Calculations on SnSiO4 (R-3m, rhombohedral) with rigid-ion Morse (force field) yield an average volume per atom of 23 Å^3/atom.

With DFT (PBEsol), we obtain for silver cobaltite (AgCoO2) (R-3m, rhombohedral) (strained +4.5% in shear between [0001] and [11-20]) a lowest zone-centre optic mode frequency (negative when imaginary) of 88.83 cm⁻¹.

Calculations on NiAs-type titanium(II) telluride with DFT (PBEsol) yield an average volume per atom of 20 Å^3/atom. In the lab, it shows a volume of 20.34 Å³/atom (diffraction).

Calculations on Sc3GaN4 (P4/mmm) (+3.6% shear strain between [100] and [001]) with DFT (PBEsol) yield a strain energy of 6.923 meV atom⁻¹ and a shear stress σ_s of 5.704 GPa.

Calculations on KLiTe2 (P63/mmc) (at 3 GPa) with DFT (PBEsol) (remark: without LO-TO splitting) yield a highest phonon wavenumber at q = 0 (without LO–TO splitting) of 219 cm⁻¹.

With PBE+D3(BJ), we obtain for PbZnSSe (P3m1, trigonal) (uniaxial strain ∥ [1-100]: -0.75%) a calculated direct band gap of 0.335 eV.

With rVV10, we obtain for zinc silicon nitride (ZnSiN2) (P-6m2, hexagonal) a lowest zone-centre optic mode frequency (negative when imaginary) of -224.9 cm⁻¹.

Calculations on WMoTe4 (P-6m2, hexagonal) with HSE06@PBE yield a calculated energy band gap of 1.1 eV.

With PBE+D3(BJ), we obtain for Be2PI (P3m1) (on the lattice of Be2AsI) an avg. NN distance r_NN of 2.206 Å and a mean bond length between the P site and its 4 nearest neighbours of 2.156 Å.

Calculations on Rb3FeV2O8 (P-3m1, trigonal) with PBE+U yield a net magnetic moment μ of 0.4 μB per atom.

Calculations on ScSbSeTe2 (Cm) with PET-MAD-S 1.6+D3(BJ) (machine-learned potential) yield an average volume per atom of 29 Å^3/atom.

With DFT (PBE), we obtain for Ti8NiCu3 (P4/mmm) an average volume per atom of 15 Å^3/atom.

Calculations on SiSb2 (Pa-3) with rSCAN yield an average volume per atom of 25 Å^3/atom.

Calculations on TiReSe4 (P-6m2, hexagonal) with PBE+D3(BJ) yield a ΔH_f of -0.6 eV per atom.

Calculations on InGa3O6 (Cm, monoclinic) with SevenNet-l3i5 (machine-learned potential) yield a ΔH_f of -1.7 eV per atom.

With DFT (PBE), we obtain for Mg2CdZn5Se8 (R3m, rhombohedral) (ε_biax = -3% in the (0001) plane, all other strains zero) a m_e* of 0.11 mₑ.

Calculations on CsGeClI2 (P4/mmm, tetragonal) with r2SCAN meta-GGA yield an elastic stiffness c33 of 51.08 GPa, an elastic stiffness c44 of 12.67 GPa, a Poisson's ratio (Voigt–Reuss–Hill average) of 0.253, an aggregate compressional wave velocity V_P of 3.102 km/s, a polycrystalline shear wave velocity of 1.785 km/s and a θ_D from elastic constants of 175.7 K.

With PET-OMat-S (machine-learned potential), we obtain for Ca3CSe (Pm-3m, cubic) an aggregate compressional wave velocity V_P of 6.038 km/s, a polycrystalline shear wave velocity of 3.821 km/s and a θ_D from elastic constants of 432.3 K.

Calculations on cubic Laves phase CaIr2 with MACE-MPA-0 (machine-learned potential) yield a ΔH_f of -0.5 eV per atom.

Calculations on PdZn3 (P-6m2, hexagonal) with DFT-LDA yield a density of states within about 0.2 eV of the Fermi energy of 0.322 states/eV per atom, a Fermi-surface average of v_F of 7.891 10⁵ m/s, a shear modulus (VRH average) of 54.46 GPa, a VRH-averaged elastic modulus E of 145.8 GPa, an elastic stiffness c11 of 212.5 GPa and an elastic stiffness c12 of 120.8 GPa.

Calculations on MnAlPb (P4/nmm, tetragonal) (lattice fixed to that of MnAlGe) with DFT-LDA yield a density of states within about 0.2 eV of the Fermi energy of 0.688 states/eV per atom, a degree of spin polarisation around E_F of -61.24 % and a maximum atom-resolved spin moment of 1.464 Bohr magnetons.

With DFT (PBEsol), we obtain for NaLaSn2O6 (I-42m, tetragonal) an average volume per atom of 13 Å^3/atom.

With MACE-MPA-0 (machine-learned potential), we obtain for NbIrCo2 (P4/mmm, tetragonal) an average volume per atom of 13 Å^3/atom.

With DFT (PBE), we obtain for Y2Fe17C3 (R-3m) (remark: doubtful: it includes the strain energy of another functional's geometry) a ΔH_f of -0.1 eV per atom.